Calculated properties

- trigonal Sn2SiGe3 [P3m1, no. 156]: MACE-MPA-0 (machine-learned potential) c44 20.19 GPa, ν_VRH 0.326, estimated Vickers hardness (empirical correlation) 3.440 GPa, longitudinal acoustic velocity (polycrystalline average) 4.177 km s⁻¹, speed of sound (shear waves, polycrystal) 2.121 km s⁻¹, Debye temperature (elastic) 237.7 K
- orthorhombic HfWO5 [Pmm2, no. 25], nitrogen replacing oxygen (site 6 of 6), 10% N doping: GGA-PBE calculated E_LUMO − E_HOMO 0.000 eV
- 4H-SnS2 [P63mc], sheet, 2 layers: LDA CBM depth below vacuum 5.61 eV [observed: SnS2 (P-3m1): electron affinity 4.16 eV (single crystal, 300 K, slight surface contamination, possible band bending, XPS and IPES)]
- Li2CuW2O8 [P-1]: PBE+U maximum local spin moment 0.722 μ_B [observed: ordered moment 0.65 μB (for Cu, at 1.5 K, by neutron diffraction, on a polycrystal)]
- monoclinic Nb4AsP3 [Cc, no. 9], sulfur replacing phosphorus (site 2 of 3), 1 in every 12 substituted: GGA-PBE unit-cell parameter a 9.552 Å, lattice parameter b 9.552 Å, length of lattice vector c 6.228 Å, mean dopant–neighbour distance over the 6 closest atoms 2.564 Å, change in average atomic volume -0.164 %
- GeSiO4 [P21], neutral Si interstitial, 24-atom cell: HSE06@PBE calculated max. energy gap near E_F 2.865 eV, calculated E_LUMO − E_HOMO 2.582 eV
- trigonal TaNb3Se8 [P3m1, no. 156], neutral tantalum self-interstitial, cell size N_atoms = 36: optB88-vdW N(E) within ~0.4 eV of E_F 0.508 states/eV per atom
- hexagonal Co3Ge2(11-20) [P-6m2, no. 187], film thickness 5.8 Å: GGA-PBEsol N(E) within ~0.2 eV of E_F 1.111 states/eV per atom, spin polarization near the Fermi level -48.20 %, maximum local spin moment 1.060 μ_B
- MgZnGe2O6 [C2/c]: GGA-PBEsol heat of formation -1.92 eV atom⁻¹
- In3Ga2P4As [Imm2]: LDA directional harmonic mean hole mass ⟨1/m_h*⟩⁻¹ 0.116 m_e
- argutite (GeO2), (001) surface plane, film thickness 7.2 Å: GGA-PBE (remark: doubtful: it includes the strain energy of another functional's geometry) surface formation energy 2.05 J m⁻²
- hexagonal ScCd3(0001) [P63/mmc, no. 194], film thickness 9.6 Å: r²SCAN average nearest-neighbour interatomic distance 3.022 Å, vertical distance between the film's topmost and bottommost nuclei 7.484 Å, shortest interatomic distance 3.007 Å
- Mo, substitutional tin dopant, 1 in every 32 substituted: GGA-PBEsol substitutional energy 0.43 eV
- orthorhombic PdNiSi2(100) [Pmn21, no. 31], film thickness 6.8 Å: GGA-PBE WF 4.69 eV
- orthorhombic Bi2SeSCl2 [Pmc21, no. 26]: GLLB-SC directional harmonic mean hole mass ⟨1/m_h*⟩⁻¹ 0.846 m_e
- tetragonal Ga4AlP5(100) [I-4m2, no. 119], film thickness 5.8 Å: PBE+D3(BJ) (remark: doubtful: it includes the strain energy of another functional's geometry) surface formation energy 1.12 J m⁻²
- delta-GaSe [P63mc], sheet, 4 layers: LDA conduction-band effective mass 0.12 m_e
- orthorhombic PtNiGe2(100) [Pmn21, no. 31], film thickness 5.4 Å: GGA-PBEsol WF 4.67 eV
- tetragonal Fe2RhCo(110) [P4/mmm, no. 123], film thickness 6.1 Å: GGA-PBEsol average nearest-neighbour interatomic distance 2.437 Å, vertical distance between the film's topmost and bottommost nuclei 4.104 Å, shortest interatomic distance 2.356 Å
- monoclinic YLuTa2O8 [P2, no. 3], neutral lithium interstitial, cell size N_atoms = 24: GGA-PBE maximum host-atom displacement Δr_max 0.237 Å
- tetragonal ScAu2(100) [I4/mmm, no. 139], film thickness 5.3 Å: GGA-PBE N(E) within ~0.2 eV of E_F 0.763 states/eV per atom
- ThWB4 [Cmmm], Y substituting for Th, 1 in 4: r²SCAN unit-cell parameter a 7.490 Å, lattice parameter b 9.623 Å, length of lattice vector c 3.727 Å, mean dopant–neighbour distance over the 18 closest atoms 2.887 Å, change in average atomic volume -1.531 %
- GeSb2S2Te2, neutral antisite sulfur on the tellurium sublattice (next to 3 Sb) in a sheet, 28-atom cell, μ_i = μ_i(pure element): GGA-PBEsol (remark: doubtful: it includes the strain energy of another functional's geometry) E_form -0.21 eV
- TiRuNiAl [P4mm], (110) surface, 4.3 Å film: GGA-PBE (remark: doubtful: it includes the strain energy of another functional's geometry) surface formation energy 1.88 J m⁻²